Simulation summary

compound  space group  system  functional  remark  result  measured
ZrMoSe4  -  nanosheet, in the MoReSe4 lattice  PW91  -  DOS within ~0.2 eV of E_F 0.636 states/eV per atom  -
SnHfPb2O6  Pmm2  ε_[100] = +0.8%, uniaxial  DFT (PBEsol)  -  average volume per atom 13.9 Å³/atom  -
AuNi3  Imm2  -  DFT (PBEsol)  -  E_form 0.15 eV atom⁻¹  -
InSc2  P63/mmc  -0.5% equibiaxial strain in (11-20)  MACE-MPA-0 (machine-learned potential)  -  average volume per atom 23.2 Å³/atom  -
Hf2SrCaO6  Pmm2  -  DFT (PBEsol)  -  m_e* 0.63 m0  -
orthorhombic dicalcium silicide  Pnma  -  LDA (VWN)  doubtful: the gap is so narrow that the bands may be crossed or inverted  calculated band gap 0.12 eV  band gap = 0.9 eV (298 K)
NbTa2Si6  C222  -  DFT (PBE)  -  longest center-to-vertex distance in the Si coordination polyhedron 2.852 Å  -
Ge2Bi2Te5  Cm  -  r2SCAN meta-GGA  doubtful: the gap is so narrow that the bands may be inverted  hole effective mass (harmonic mean over directions) 0.285 m0  -
Ni2GeSi  Pmc21  ε_[010] = -0.5%, uniaxial  DFT (PBEsol)  -  longest center-to-vertex distance in the Si coordination polyhedron 2.752 Å; mean lateral strain ε_lat 0.162 %  -
Ga3AlP4  P3m1  -  GLLB-SC  -  calculated band gap 2.40 eV  -
Ti8Si5Ge3  Pm  -1% equibiaxial strain in (001)  DFT (PBEsol)  -  DOS within ~0.4 eV of E_F 0.564 states/eV per atom; ΔE vs. the undeformed cell 2.116 meV per atom; avg. in-plane stress (+ = tension) -2.176 GPa  -
VHfCN  R3m  -  r2SCAN meta-GGA  -  DOS within ~0.2 eV of E_F 0.424 states/eV per atom; Fermi velocity averaged over the Fermi surface 4.188 10⁵ m/s  -
δ-titanium hydride  Fm-3m  -0.75% equibiaxial strain in (110)  DFT (PBEsol)  -  average volume per atom 7.0 Å³/atom  unstrained TiH2 (Fm-3m): volume = 7.42 Å³/atom (diffraction)
SrPbRu2O6  I-42m  -  DFT (PBE)  -  DOS within ~0.2 eV of E_F 0.490 states/eV per atom; spin polarisation near the Fermi level -33.00 %; highest spin moment of any atom 1.230 Bohr magnetons  -
selenium (Se)  Pm-3m  -  DFT (PBEsol)  doubtful: it includes the strain energy of another functional's geometry  relative energy vs. the P3121 polymorph 95.56 meV per atom  -
In2AlP2As  Cm  +1% uniaxial strain along [010]  DFT (PBEsol)  -  ΔE vs. the undeformed cell 0.685 meV per atom; uniaxial stress (tension positive) 0.908 GPa  -
Mo3WS7Se  P3m1  -  PBE+D3(BJ)  -  average volume per atom 17.6 Å³/atom  -
Ti2NbCN2  P-3m1  -3% biaxial strain in the (0001) plane  DFT (PBE)  doubtful: the k-mesh, or the interpolation on it, may be too coarse  DOS within ~0.2 eV of E_F 0.373 states/eV per atom  -
NbWS3Se  -  nanosheet, ΔL/L_0 = +1.5% along the in-plane direction orthogonal to a shortest lattice vector, other dimensions clamped  DFT-LDA  doubtful  work function φ 6.10 eV  -
Sn2HfSr3S9  Cmmm  -  DFT (PBEsol)  -  average volume per atom 24.4 Å³/atom  -
WMoS2Se2  P-6m2  +1% biaxial strain in the (0001) plane  PBE+D3(BJ)  -  lattice constant a 3.246 Å; cell length c 12.38 Å; ρ_calc 7.380 g/cm3; average nearest-neighbor distance 2.475 Å; minimum first-shell coordination distance d_min of Se 2.528 Å; longest center-to-vertex distance in the Se coordination polyhedron 2.528 Å  -
SnSi2Ge3  Imm2  -  SevenNet-0 (machine-learned potential)  without LO-TO splitting  highest Γ-point phonon frequency 336 cm^-1  -
antimony (Sb)  Pm-3m  at 2 GPa  DFT (PBE)  doubtful  DOS within ~0.2 eV of E_F 0.479 states/eV per atom  -
2H beta-gallium selenide  -  +0.8% equibiaxial strain in (0001)  vdW-DF-cx  -  average volume per atom 25.1 Å³/atom  unstrained GaSe (P63/mmc): volume = 24.24 Å³/atom (diffraction)
Pt5PdGe3  Amm2  -  DFT (PBEsol)  -  average volume per atom 15.2 Å³/atom  -
Ag3Sb  P-6m2  +1% equibiaxial strain in (0001)  PET-MAD-S 1.6 (machine-learned potential)  -  average volume per atom 20.3 Å³/atom  unstrained Ag3Sb (Pmm2): volume = 18.93 Å³/atom (diffraction)
HfTi3  P4/mmm  +6.75% shear strain between [110] and [001]  r2SCAN meta-GGA  without LO-TO splitting  highest Γ-point phonon frequency 227 cm^-1  -
InSbSe2Te  R3m  -  DFT-LDA  -  average volume per atom 26.3 Å³/atom  -
thallium (Tl)  P63/mmc  at 4.5 GPa  DFT (PBEsol)  -  DOS within ~0.2 eV of E_F 0.410 states/eV per atom; Fermi velocity averaged over the Fermi surface 11.72 10⁵ m/s  -
BaSrZrTiO6  F-43m  -2% biaxial strain in the (001) plane  MACE-MPA-0 (machine-learned potential)  -  average volume per atom 13.5 Å³/atom  -
alpha-cristobalite silica  P43212  ε_[110] = +1%, uniaxial  PBE0@PBE  -  calculated direct band gap 8.004 eV  unstrained SiO2 (P42/mnm): optical gap = 8.75 eV (single crystal, 290 K, optical absorption threshold)
Ti4ZrN5  Immm  -  WC  -  DOS within ~0.2 eV of E_F 0.422 states/eV per atom  -